{"compound": "Zn3S2Te", "space_group": "P3m1", "system": "+2% biaxial strain in the (0001) plane", "method": "Stillinger-Weber (force field)", "mean atomic volume [Å³/atom]": 23.3}
{"compound": "Ba2ZrSnO6", "space_group": "P4/mmm, No. 123", "method": "SevenNet-0 (machine-learned potential)", "Voigt–Reuss–Hill shear modulus [GPa]": 85.18, "VRH Young's modulus [GPa]": 213.7, "elastic tensor component C11 [GPa]": 265.1, "elastic tensor component C12 [GPa]": 80.24, "elastic tensor component C13 [GPa]": 85.77, "elastic tensor component C33 [GPa]": 273.1}
{"compound": "Y2GeSiO7", "space_group": "C2/m, No. 12", "system": "C2/m chemical order, 100% hetero-pairs", "method": "PBEsol", "calculated bandgap energy [eV]": 4.44}
{"compound": "molybdenum mononitride", "space_group": "P6_3/mmc, No. 194", "system": "under an applied pressure of 8 GPa", "method": "PET-OMAD-S (machine-learned potential)", "mean atomic volume [Å³/atom]": 9.6, "experiment": "MoN (P63mc) at ambient pressure: volume = 10.01 Å³/atom (diffraction)"}